First-principles data

B3 Ga2 N5 [Cm] by PBEsol -> electron effective mass m* 0.44 mₑ
Co1 Ru2 Sb1 [Fm$\bar{3}$m] by SevenNet-l3i5 (machine-learned potential) -> cell volume per atom 15 Å³ per atom
Mg5 Y1 [P4/mmm] by WC -> density of states N(E) averaged over approximately E$_F$ ± 0.2 eV 0.555 states/eV per atom
Mn2Co3NiAu2N [Fmm2], -1.5% biaxial strain in the (001) plane by HSEsol -> magnetic moment 1.6 Bohr magnetons per atom
Ga1 Li2 Rh1 [F$\bar{4}$3m], -2.4% biaxial strain parallel to (001) by MACE-MPA-0 (machine-learned potential) -> lowest ω$_{opt}$(Γ) (< 0 if imaginary) 171.2 cm^-1
Ba1 Co1 O2 [Cmme], -1.5% biaxial strain parallel to (010) by PBEsol (remark: doubtful) -> strain-induced change in total energy 4.602 meV/atom
Al4 Pt2 V1 [R$\bar{3}$m] by PBEsol (remark: not the ground state) -> density of states N(E) averaged over approximately E$_F$ ± 0.4 eV 0.500 states/eV per atom, maximum local spin moment 1.987 Bohr magnetons
CuZnAs [P63mc], -3% biaxial strain in the (11-20) plane by SCAN+rVV10 -> density of states N(E) averaged over approximately E$_F$ ± 0.2 eV 0.065 states/eV per atom
Hg1 Mg1 Te2 [Pmn2$_1$] by r2SCAN -> formation energy from the elements -0.6 eV atom⁻¹
C$_2$H$_4$O$_2$SSe [Pc], 6 GPa by rev-vdW-DF2 -> electron effective mass m* 0.81 mₑ
Co5 Ti1 [Cm] by EAM (force field) -> cell volume per atom 12 Å³ per atom
Mg2 Pb2 S2 Se1 Te1 [Pm] by SOGGA11-X -> computed E$_{gap}$ 3.5 eV
IrCu3Al4 [Cmmm] by PBEsol -> density of states N(E) averaged over approximately E$_F$ ± 0.2 eV 0.231 states/eV per atom
Au4 V1 [C2/m], -2.4% biaxial strain parallel to (001) by v2-sregTM -> computed E$_{gap}$ 0.0 eV
LaInCl6 [C2/c] by MACE-MPA-0+D3(BJ) (machine-learned potential) -> formation energy from the elements -1.9 eV atom⁻¹
hexagonal cadmium monosulfide, +1% strain along [1$\bar{1}$00], no Poisson relaxation by HSE06 -> electron effective mass m* 0.17 mₑ [observed: unstrained CdS (P63mc): electron mass = 0.2 m_e (300 K)]
Bi1 Tl1 [I4/m] by AM05 -> density of states N(E) averaged over approximately E$_F$ ± 0.2 eV 0.569 states/eV per atom
B1 C1 Si2 Ti6 [C2/m], +2% biaxial (001) strain at constant perpendicular cell length by MACE-MPA-0 (machine-learned potential) -> strain-induced change in total energy 11.64 meV/atom, half-trace of the in-plane stress tensor (compression negative) 6.574 GPa
Ag1 Ti2 [I4/mmm], [001] axis strained uniaxially by -2.25% by PBEsol+DMFT -> largest long-lived d-shell local moment in the paramagnetic state 0.105 Bohr magnetons, largest instantaneous d-electron local moment 1.679 Bohr magnetons, quasiparticle mass enhancement factor m*/m$_b$ 1.167
Al4 La1 Pd5 [P4/mmm] by HSE06 -> formation energy from the elements -1.0 eV atom⁻¹
As2 In5 P3 [C2] by PET-OMat-S (machine-learned potential) -> lowest ω$_{opt}$(Γ) (< 0 if imaginary) 65.68 cm^-1
Hf2 In1 Mo1 [P4/mmm] by MACE-MPA-0 (machine-learned potential) -> lowest ω$_{opt}$(Γ) (< 0 if imaginary) 72.53 cm^-1
Fe3Ir [P63/mmc], -1.5% biaxial strain in the (0001) plane by WC -> density of states N(E) averaged over approximately E$_F$ ± 0.2 eV 1.191 states/eV per atom
keatite (silicon(IV) oxide), shear strain of +1.2% between the [001] and [110] directions by r2SCAN -> computed lowest direct band-gap energy E$_{dir}$ 6.281 eV [observed: unstrained SiO2 (P42/mnm): optical gap = 8.75 eV (single crystal, 290 K, optical absorption threshold)]
Ag2 Cu1 Ru2 [I4/mmm] by PBEsol -> lowest ω$_{opt}$(Γ) (< 0 if imaginary) 85.77 cm^-1
Fe5 Si1 Sn2 [Cmmm] by HSE06 (remark: not the ground state) -> computed E$_{gap}$ 0.0 eV
Cu2Bi2O2SSe [P4mm] by LDA -> computed lowest direct band-gap energy E$_{dir}$ 0.638 eV [observed: BiCuOS0.5Se0.5 (alloy, P4/nmm): band gap = 0.89 eV (infrared diffuse reflectance)]
Al4 O12 Ti2 Zr1 [R$\bar{3}$], [11$\bar{2}$0] axis strained uniaxially by -3% by r2SCAN -> cell parameter along the c axis 27.21 Å, volumetric mass density 4.407 g/cc, mean nearest-neighbour (NN) spacing 1.858 Å, shortest Zr–X distance (X in the first shell) 2.100 Å, first-shell Zr bond distance (max.) 2.111 Å, average transverse strain 0.943 %
Mn1 Nb2 S4 Se2 [P3m1], AFM stacking of FM (10$\bar{1}$0) layers by HSE06 (remark: doubtful: it includes the strain energy of another functional's geometry) -> total energy relative to the ferromagnetically initialized calculation -15.00 meV per Mn atom
hexagonal tantalum heminitride [P$\bar{3}$1m], [1$\bar{1}$00] axis strained uniaxially by +2.4% by HSE12 -> cell volume per atom 13 Å³ per atom
AgZnNbO4 [I-4], -1.5% biaxial strain in the (001) plane by HSE06 -> unit-cell parameter a 5.146 Å, cell parameter along the c axis 8.860 Å, volumetric mass density 4.673 g/cc, mean nearest-neighbour (NN) spacing 1.936 Å, shortest Ag–X distance (X in the first shell) 2.384 Å, first-shell Ag bond distance (max.) 2.384 Å
Cu1 Ir1 Ni1 [Imma], 4.5 GPa by HSE03 -> computed E$_{gap}$ 0.0 eV